Q: What does HSE06@PBE give for tsumgallite (HGaO2) (+0.75% [010] uniaxial strain)?
A: The theoretical bandgap is 5.30 eV.
As measured, HGaO2 (Pnma) has a band gap of 4.9 eV (nanostructure, UV-vis absorption).

Task: estimate the GW (G0W0@PBE) result for InBN2 (space group No. 156).
Answer: theoretical bandgap 1.57 eV

Task: estimate the HSE06@PBE result for AuAlSe2 (space group P63/mmc).
Answer: theoretical bandgap 1.83 eV

Q: What does r²SCAN+D3(BJ) give for ordered Hf0.2Ti0.8N (space group No. 166) (-1.5% [11-20] uniaxial strain)?
A: The theoretical bandgap is 0.00 eV.

Task: estimate the optB86b-vdW result for NbWS4 (space group P-6m2).
Answer: theoretical bandgap 0.00 eV

Task: estimate the TPSS result for ordered PbS0.25Se0.5Te0.25 (space group No. 25) (3 GPa).
Answer: theoretical bandgap 0.00 eV

Task: estimate the DFT (r2SCAN) result for Pb3HfTi2O9 (space group No. 6).
Answer: theoretical bandgap 2.38 eV

Task: estimate the DFT (PBEsol) result for 3R-CuRhO2 (biaxially strained by +3% in the (0001) plane).
Answer: theoretical bandgap 0.61 eV
Measurements on unstrained CuRhO2 (3-layer polytype, R-3m) find a band gap of 1.9 eV (powder, absorption edge in diffuse reflectance).

Task: estimate the HSE06@PBE result for ordered Ge0.5Sn0.5O (space group No. 99) (at the lattice parameters of CdSnO2).
Answer: theoretical bandgap 2.12 eV

Task: estimate the DFT (PBEsol) result for Au4PbP10 (space group No. 160).
Answer: theoretical bandgap 0.00 eV

Q: What does GW (G0W0@PBE) give for LiCuBr2 (space group No. 115) (biaxially strained by +1.5% in the (001) plane, cell otherwise fixed)?
A: The theoretical bandgap is 3.09 eV.

Task: estimate the GW (G0W0@PBE) result for HfO2 (space group Pca21).
Answer: theoretical bandgap 5.93 eV
Experiment gives HfO2 (phase not stated) a band gap of 5.8 eV (approximate).